{"compound": "6H-SiC", "space_group": "P63mc", "system": "N substituting for C (site 2 of 3), 5.56% N", "method": "r2SCAN", "a-axis length [Å]": 3.072, "c-axis lattice parameter [Å]": 15.06, "average nearest-neighbor distance at the 4-coordinate dopant site [Å]": 1.900, "atomic volume change ΔΩ/Ω_0 [%]": -0.656}
{"compound": "Hf2S", "space_group": "Cmcm", "system": "Cl substituting for S, under -0.75% of biaxial strain in the (11-20) plane, 1 in 8", "method": "PBE", "a-axis length [Å]": 3.401, "b-axis lattice constant [Å]": 5.814, "c-axis lattice parameter [Å]": 11.70, "average nearest-neighbor distance at the 6-coordinate dopant site [Å]": 2.669, "atomic volume change ΔΩ/Ω_0 [%]": -0.145}
{"compound": "TiLuO₃Cl", "space_group": "C2/m", "method": "PBE", "a-axis length [Å]": 9.927, "b-axis lattice constant [Å]": 3.839, "c-axis lattice parameter [Å]": 9.620, "density ρ [g/cm3]": 5.770, "mean nearest-neighbour (NN) spacing [Å]": 2.076, "cell angle beta (conventional cell) [degrees]": 105.9}
{"compound": "NbYC₂", "space_group": "R3̄m", "method": "PBE", "a-axis length [Å]": 3.307, "c-axis lattice parameter [Å]": 16.77}
{"compound": "Ni₂O₃", "space_group": "R3̄c", "method": "PBE", "a-axis length [Å]": 4.884, "c-axis lattice parameter [Å]": 13.28, "density ρ [g/cm3]": 6.007, "mean nearest-neighbour (NN) spacing [Å]": 1.930, "shortest interatomic distance [Å]": 1.930, "experiment": "Ni2O3 (phase not stated): density 4.8 g/cm³"}
{"compound": "HfTi3O8", "space_group": "P1", "method": "PBE", "a-axis length [Å]": 3.873, "b-axis lattice constant [Å]": 5.665, "c-axis lattice parameter [Å]": 7.711, "density ρ [g/cm3]": 5.035, "mean nearest-neighbour (NN) spacing [Å]": 1.937, "mean nearest-neighbour (NN) distance of hafnium for a coordination number of 6 [Å]": 2.069}
{"compound": "Au₃AsS₃", "space_group": "R3c", "method": "PBEsol", "a-axis length [Å]": 10.55, "c-axis lattice parameter [Å]": 8.975, "density ρ [g/cm3]": 8.770, "mean nearest-neighbour (NN) spacing [Å]": 2.308, "mean nearest-neighbour (NN) distance of arsenic for a coordination number of 3 [Å]": 2.347}
{"compound": "AlIn₃P₃As", "space_group": "R3m", "method": "PBE", "a-axis length [Å]": 8.327, "c-axis lattice parameter [Å]": 10.23}
{"compound": "Fe6PtSi", "space_group": "P4/mmm", "method": "PBE", "a-axis length [Å]": 3.760, "c-axis lattice parameter [Å]": 6.853, "density ρ [g/cm3]": 9.567, "mean nearest-neighbour (NN) spacing [Å]": 2.510, "mean nearest-neighbour (NN) distance of silicon for a coordination number of 12 [Å]": 2.536}
{"compound": "Sr₄Se₃S", "space_group": "Pm3̄m", "method": "r2SCAN", "a-axis length [Å]": 6.223}
{"compound": "BaAlBO3F2", "space_group": "P-62c", "method": "PBEsol", "a-axis length [Å]": 4.878, "c-axis lattice parameter [Å]": 9.335, "experiment": "a = 4.888, c = 9.403 Å (single crystal, 296 K, single-crystal X-ray diffraction)"}
{"compound": "Hg₂K", "space_group": "Imma", "method": "r2SCAN", "a-axis length [Å]": 5.197, "b-axis lattice constant [Å]": 7.956, "c-axis lattice parameter [Å]": 9.152, "density ρ [g/cm3]": 7.728, "mean nearest-neighbour (NN) spacing [Å]": 3.227, "shortest interatomic distance [Å]": 3.052, "experiment": "a = 5.16, b = 8.1, c = 8.77 Å (diffraction, on the paper's own axes), density 7.95 g/cm³ (α, Hg2K type, orthorhombic)"}
{"compound": "InAlSc₃YAs₆", "space_group": "Pmm2", "method": "PBEsol", "a-axis length [Å]": 3.894, "b-axis lattice constant [Å]": 5.537, "c-axis lattice parameter [Å]": 11.67}
{"compound": "W2MoGe2Si4", "space_group": "Fmm2", "method": "r2SCAN", "a-axis length [Å]": 4.597, "b-axis lattice constant [Å]": 7.932, "c-axis lattice parameter [Å]": 13.78}
{"compound": "Ge₉Sn", "space_group": "R3m", "method": "PBEsol", "a-axis length [Å]": 4.078, "c-axis lattice parameter [Å]": 50.01}
{"compound": "Fe3PtPd2", "space_group": "P4/mmm", "method": "PBE", "a-axis length [Å]": 2.716, "c-axis lattice parameter [Å]": 11.29, "density ρ [g/cm3]": 11.46, "mean nearest-neighbour (NN) spacing [Å]": 2.687, "shortest interatomic distance [Å]": 2.685}